First-principles data

compound  space group  system  measured  functional  remark  result
tetragonal Ge1 O8 Zr3  I-42m  -  volume = 10.91 Å³/atom (diffraction)  PBEsol  -  atomic volume 11 Å³/atom
W2Mo2S5Se3  Cm  sheet, 2 layers  -  HSE06@PBE  doubtful  IP 5.2 eV
rock-salt titanium nitride (001) surface  -  t_film = 10.4 Å  -  PET-OMat-S (machine-learned potential)  -  specific surface energy 1.1 J/m^2
trigonal ordered MgS0.5Se0.5 (11-20) surface  P3m1  t_film = 8.3 Å  -  PBEsol  -  EA 3.2 eV
monoclinic In2 S2 Se1 (100) surface  C2  t_film = 4.9 Å  -  rVV10  -  IP 6.1 eV
rhombohedral S1 Te1 W1  R3m  free-standing 2D crystal, 1 layer thick  -  rev-vdW-DF2  doubtful  IP 5.8 eV
tetragonal ordered K0.75Na0.25InTe2  P422  -  -  PET-OMAD-S (machine-learned potential)  -  arithmetic mean of the Voigt and Reuss shear moduli 10.11 GPa; Hill Young's modulus E_H 25.72 GPa; ω_max(Γ) of the simulation cell 187.3 cm^-1; mixing energy relative to KInTe2 and NaInTe2 in the I4/mcm structure 3.094 meV per atom; Poisson's ratio (Voigt–Reuss–Hill average) 0.271; aggregate compressional wave velocity V_P 2.494 km s⁻¹
wurtzite boron phosphide (10-10) surface  -  t_film = 8.3 Å  BP (F-43m): smallest direct gap = 4.25 eV (film, photo- and electroreflectance)  HSE06+D3(BJ)  -  calculated minimum vertical band gap 2.585 eV
orthorhombic arsenic (As)  Cmce  free-standing 2D crystal, N = 2 layers  -  PBE+D3(BJ)  -  mean nearest-neighbor separation 2.477 Å; out-of-plane distance between the outermost atoms 7.816 Å; average interlayer spacing 5.395 Å
trigonal Hf1 S3 Se1 Sn1  P3m1  substitutional arsenic on the sulfur site (AsS) (site 2 of 3), 1 out of 12  -  r²SCAN+D3(BJ)  doubtful: the moment doesn't fit the electron count, so bands are partly filled on this k-mesh  calculated largest spacing between adjacent energy levels near the Fermi level 0.274 eV; calculated E_gap (HOMO-LUMO) 0.000 eV
SnGeO4  P21212  (010) surface, 5.1 Å film  -  PBE+D3(BJ)  -  EA 6.5 eV
rhombohedral Au1 Co1 Li2 Mg4 (11-20) surface  R-3m  t_film = 11.3 Å  -  WC  -  calculated band gap 0.0 eV